{"formula": "trigonal KLaAl₄Si₄", "sg": "P3̄m1", "case": "NSP calculation", "xc": "r2SCAN meta-GGA", "atomic volume [Å³/atom]": 23.1}
{"formula": "triclinic Sr₂TiTaO₆", "sg": "P1̄", "xc": "r2SCAN+U", "atomic volume [Å³/atom]": 12.7}
{"formula": "monoclinic Hg₃Re₂O₈", "sg": "C2/m", "case": "NSP calculation", "xc": "r2SCAN+rVV10", "atomic volume [Å³/atom]": 18.7}
{"formula": "orthorhombic BiOF", "sg": "Pnma", "expt.": "BiOF (P4/nmm): volume 14.66 Å³/atom (diffraction)", "xc": "r2SCAN meta-GGA", "atomic volume [Å³/atom]": 14.6}
{"formula": "orthorhombic Hg₄SO₄", "sg": "C222", "xc": "r2SCAN meta-GGA", "atomic volume [Å³/atom]": 21.7}
{"formula": "tetragonal NaCa₂SnH", "sg": "P4/mmm", "xc": "r2SCAN+rVV10", "atomic volume [Å³/atom]": 22.5}
{"formula": "monoclinic TlCuHfTe₃", "sg": "P2₁/m", "xc": "r2SCAN+rVV10", "atomic volume [Å³/atom]": 28.9}
{"formula": "rhombohedral Ac₂NiCoO₆", "sg": "R3̄", "xc": "r2SCAN meta-GGA", "atomic volume [Å³/atom]": 11.9}